DFT (PBE) gives Hf₂O₈SiSn (space group Cmm2) (+1.5% (010) biaxial strain, out-of-plane dimension fixed) (remark: doubtful) an E(ε) − E(0) of 8.067 meV/atom.

GW (G0W0 from PBE) predicts that GeSi (space group P6̄m2) (-1.5% (101̄0) biaxial strain, out-of-plane dimension fixed) has a computed lowest direct band-gap energy E_dir of 0.921 eV.

LAK gives O₄TaV (space group I4̄m2) (-1% (110) biaxial strain) a cell volume per atom of 12.3 Å³/atom.

DFT (PBEsol) predicts that HfSi₄Ti₃ (space group Pm) (+1% (001) biaxial strain) has an electronic DOS in a window of about ±0.2 eV centered on the Fermi energy of 0.293 states/eV per atom, an E(ε) − E(0) of 2.516 meV/atom and an average in-plane stress (tensile positive) of 2.843 GPa.

PBE+D3(BJ) predicts that Hf₄Se₇Te (space group Pm) has a lattice constant a of 6.448 Å, a b-axis length of 3.733 Å, a c of 12.38 Å, a D_calc of 7.772 g cm⁻³, a mean distance to the closest neighbouring atom of 2.678 Å and an interaxial angle β in the conventional cell of 90.10 °.

DFT (PBEsol) gives GaHf₅Sn₃ (space group P6₃/mcm) (under uniaxial strain of -1.5% in the [11̄00] direction, other dimensions fixed) a mean distance to the closest neighbouring atom of 2.800 Å, a shortest Sn nearest-neighbour distance of 2.896 Å and a d_max from Sn to its first coordination shell of 3.614 Å.

DFT (PBEsol) predicts that CaAl2Si2 (space group P-3m1) (+3% biaxial strain in the (0001) plane) has a lowest ω_opt(Γ) (< 0 if imaginary) of 108.9 1/cm.

DFT (r2SCAN) predicts that sodium iodide (space group Fm3̄m) has a cell volume per atom of 33.5 Å³/atom. As measured, it has a volume of 33.90 Å³/atom (diffraction).

DFT (PBEsol) predicts that cubic perovskite CdTiO3 (space group Pm-3m) has an energy relative to the R3̄ phase of 199.5 meV/atom.

PBE+D3(BJ) gives Bi-2212 (Bi₂CaCu₂O₈Sr₂) (space group I4/mmm) a formation energy per atom of -1.71 eV/atom.

DFT (PBEsol) predicts that gallium(III) phosphate (space group P3₁21) (pressure: 15 GPa) has a lattice constant a of 4.437 Å, a c of 10.66 Å, a D_calc of 4.513 g cm⁻³, a mean distance to the closest neighbouring atom of 1.579 Å and a mean distance d_avg of the 4 nearest atoms from the Ga site of 1.817 Å. Measurements on GaPO4 (α-quartz homeotype, P3121) at ambient pressure find a density of 3.57 g/cm³ (single crystal, 298 K).

PET-OMat-S (machine-learned potential) predicts that Ba2LuNbO6 (space group Fm-3m) has a compression modulus of 139 GPa.